Calculated properties

Task: estimate the DFT (LDA) result for Pb5S2SeTe2 [I4mm, no. 107] (at 6 GPa).
Answer: mean atomic volume 26.6 A^3/atom

Q: What does hybrid DFT (HSE06) give for MgTiN2 [I41/amd, no. 141]?
A: The calculated energy band gap is 0.76 eV.

Task: estimate the DFT-PBEsol result for AuP3O8 [C2/m, no. 12].
Answer: static relative permittivity 5.8

Q: What does DFT (LDA) give for Hf2BiAs [R-3m]?
A: The mean atomic volume is 21.6 A^3/atom.

Task: estimate the DFT (r2SCAN) result for Cd3Zn2Te5 [Cm, no. 8] (-1.6% biaxial strain in the (100) plane).
Answer: calculated energy band gap 1.32 eV
Experimentally, Zn0.40Cd0.60Te (alloy, F-43m) has a band gap of 1.84 eV (film, 4.5 K, exciton photoluminescence plus binding energy).

Task: estimate the MS0 result for MgTiO3 [I4/m] (remark: doubtful: it includes the strain energy of another functional's geometry).
Answer: heat of formation -3.04 eV atom⁻¹
In the lab, MgTiO3 (R-3) shows a formation enthalpy of -1570 kJ/mol (298 K, Kubaschewski's thermochemical tables).

Q: What does DFT-PBEsol give for Nb12InAl3 [Pmmm, no. 47] (-0.75% uniaxial strain along [010])?
A: The mean atomic volume is 17.2 A^3/atom.

Task: estimate the DFT (r2SCAN) result for Y3Cu2Pd2Ga4 [Cm, no. 8] (+4.5% biaxial strain in the (001) plane, other dimensions held).
Answer: electronic density of states near the Fermi level (within about 0.4 eV) 0.581 states/eV per atom, E_strain 43.51 meV/atom and average in-plane normal stress (+ tensile, − compressive) 7.629 GPa

Task: estimate the hybrid DFT (HSE06) result for Mn2Ir2Co2GaSi [P-4m2, no. 115] (-0.75% biaxial strain in the (001) plane).
Answer: mean atomic volume 12.9 A^3/atom

Q: What does SevenNet-0 (machine-learned potential) give for RuCo2Pt5Ni2 [P2/m] (remark: without LO-TO splitting)?
A: The top zone-centre optical mode is 206 cm^-1.

Q: What does optB86b-vdW give for MnIr2Al3 [P4/mmm, no. 123] (-3.6% biaxial strain in the (110) plane)?
A: The electronic density of states near the Fermi level (within about 0.2 eV) is 0.432 states/eV per atom, the spin polarization near E_F is -67.32 % and the largest single-site spin moment (m_max) is 1.387 μB.

Task: estimate the DFT (r2SCAN) result for Y5Ge2O12 [C2/m, no. 12].
Answer: a 12.24 Å, b-axis lattice constant 5.731 Å, lattice parameter c 7.203 Å, mass per unit volume 5.376 g/cm^3, mean nearest-neighbor separation 2.078 Å and lattice angle β of the conventional cell 107.1 °